DFT results

| crystal | symmetry | system | theory | result | measured |
|---|---|---|---|---|---|
| RbSnBr$_{2}$Cl | Pnma | H interstitial defect | r2SCAN, against HSE06's band edges | defect's donor level, below the conduction-band bottom 1.40 eV; defect's acceptor level, above the valence-band top 0.32 eV; defect's deepest level, from the nearer band edge 0.32 eV; formation energy of interstitial H⁺ at the valence-band top 1.13 eV | - |
| CaNi$_{5}$ | P6/mmm | - | r²SCAN | formation energy -0.1 eV per atom | - |
| ferrous metasilicate (FeSiO$_{3}$) | P2$_{1}$/c | - | r2SCAN+U | magnetic moment 0.0 μB per atom | - |
| TeSO$_{5}$ | P2$_{1}$2$_{1}$2$_{1}$ | - | r2SCAN+rVV10 | volume 13 Å³ per atom | - |
| ZnAlON | P2$_{1}$/c | - | HSE | calculated band gap 3.5 eV | - |
| GaAl$_{2}$N$_{3}$ | Imm2 | - | r²SCAN | shear modulus 125 GPa; Young's modulus 312 GPa | - |
| K$_{6}$Na$_{3}$Al$_{3}$Sb$_{2}$As$_{4}$ | Ibam | - | r2SCAN+rVV10 | magnetic moment 0.0 μB per atom | - |
| Ba$_{2}$ZnAlF$_{9}$ | Pnma | - | r²SCAN | volume 14 Å³ per atom | - |
| KZn4P3 | Cmcm | - | r²SCAN | volume 19 Å³ per atom | KZn4P3 (R-3m): volume = 20.19 Å³/atom (200 K, diffraction) |
| gadolinium titanium tantalate (GdTiTaO$_{6}$) | P2$_{1}$2$_{1}$2$_{1}$ | - | r²SCAN | formation energy -3.5 eV per atom | - |
| Al$_{2}$VO$_{4}$ | Imma | - | r²SCAN | largest atomic moment 2.07 μB; magnetisation 0.00 T; lead of parallel spins over the best other order -293 meV per magnetic atom | - |
| W$_{3}$Tc | Cmmm | - | r²SCAN | volume 16 Å³ per atom | - |
| HfTe$_{3}$O$_{8}$ | Ia-3 | - | r²SCAN | formation energy -1.8 eV per atom | - |
| Ba4MnO6 | I4/mmm | - | HSE | calculated least direct gap 1.58 eV | - |
| Sc$_{4}$SbTe$_{3}$ | I4/mmm | - | r2SCAN+rVV10 | bulk modulus 70 GPa | - |
| Lu$_{5}$CdSc$_{5}$SiO$_{18}$ | P1 | - | r2SCAN0 | volume 12 Å³ per atom | - |